First-principles data

Compound, Symmetry, Case, Theory, Remark, Result, expt.
Ir2MnZn, Fm-3m, -, GGA-PBEsol, not the ground state, mass density 15.82 g/cc; average nearest-neighbour interatomic distance 2.581 Å; unit cell dimension a 5.961 Å; mean distance between the zinc site and the 8 closest atoms 2.581 Å, -
Fe4MnPt3, Pmm2, -, HSE06, not the ground state; doubtful: the cell isn't fully relaxed, magnetic moment per atom 2.3 μB/atom, -
HfSn4S8Se2, P3m1, -, r²SCAN+rVV10, -, mass density 5.032 g/cc; average nearest-neighbour interatomic distance 2.585 Å; unit cell dimension a 3.683 Å; cell parameter along the c axis 29.99 Å; mean distance between the hafnium site and the 6 closest atoms 2.601 Å, -
AlInO5Sc2, P3m1, -, r²SCAN+rVV10, -, mass density 4.430 g/cc; average nearest-neighbour interatomic distance 2.063 Å; unit cell dimension a 3.106 Å; cell parameter along the c axis 13.98 Å; mean distance between the indium site and the 3 closest atoms 2.433 Å, -
LaPd2Zn2, I4/mmm, -, GGA-PBEsol, -, formation energy per atom -0.6 eV per atom, -
21R-CSi, R3m, +6.75% [1-100]/[11-20] shear strain, r²SCAN, -, effective mass of electrons 0.41 m0, "unstrained CSi (alpha, wurtzite, P63mc): electron mass = 0.6 m_e (300 K)"
WC-type BRu, -, at p = 6 GPa, SOGGA, -, V/N 10 Å³ per atom, -
BaLaO6SrTa, Cm, uniaxial strain ε = -1.5% along [001], sX-LDA, -, "calculated direct gap E_g,dir 5.036 eV", -
Fe2Si, P-62m, -, GGA-PBEsol, -, magnetic moment per atom 1.3 μB/atom, -
Lu2O, P-3m1, -, GGA-PBEsol, -, DOS within ~0.2 eV of E_F 0.980 states/eV per atom; ⟨v_F⟩ 3.079 10⁵ m/s; modulus of rigidity (Hill average) 52.77 GPa; isotropic Young's modulus in the Voigt–Reuss–Hill (VRH) scheme 134.4 GPa; elastic stiffness coefficient c11 180.4 GPa; elastic stiffness coefficient c12 45.67 GPa, -
Br4C6O6Ru2, C2/m, at p = 2 GPa, HSE06+D3, -, calculated band gap 3.5 eV, -
OPbTi3, Pm-3m, -, AM05, -, calculated band gap 0.0 eV, -
Zr4SnC2Sb, P-6m2, at 3 GPa, r²SCAN, -, calculated band gap 0.0 eV, -
F2O2Pd, P-1, "biaxial ε_∥ = +2.4%, (100) plane", rev-vdW-DF2, -, energy difference ΔE with respect to the unstrained lattice 3.737 meV per atom; average of the two in-plane principal stresses (tension taken as positive) 2.234 GPa, -
Fr2H6Hf, P-3m1, -, r²SCAN, -, bulk modulus K 13 GPa, -
O2Ti, P63/mmc, -, GGA-PBEsol, without LO-TO splitting, maximum zone-center phonon frequency (no LO-TO splitting) 1003 1/cm, "O2Ti (rutile, P42/mnm): highest zone-centre phonon = 826 cm⁻¹ (Raman)"
Mn4CoAl5, P4/mmm, "+1% biaxial strain in the (001) plane, other dimensions held", PET-OMat-S (machine-learned potential), -, energy difference ΔE with respect to the unstrained lattice 2.871 meV per atom; average of the two in-plane principal stresses (tension taken as positive) 3.498 GPa, -
CrF6Li2Na, R-3, -, r²SCAN, -, largest atomic spin magnetic moment 2.850 μ_B, -
Ba2BiCl, R-3m, -, DD-RSH-CAM, -, "calculated direct gap E_g,dir 1.685 eV", -
1T-PdSe2, -, -, r²SCAN+D3(BJ), -, θ_D from elastic constants 222.3 K, -
Hf9Pd11, I4/m, constrained to the Hf9Ni11 lattice, HISS, -, DOS within ~0.4 eV of E_F 0.441 states/eV per atom, -
HfZr4Zn5, P4/mmm, -1.6% uniaxial strain along [100], OFR2, -, DOS within ~0.2 eV of E_F 0.280 states/eV per atom, -
Ag4ScSr2YZn4, C2/m, +2.25% [001]/[010] shear strain, SevenNet-l3i5 (machine-learned potential), -, energy difference ΔE with respect to the unstrained lattice 0.727 meV per atom; stress in shear 0.442 GPa, -
AgCu2Al3In, Amm2, -, mBEEF, -, DOS within ~0.4 eV of E_F 0.352 states/eV per atom, -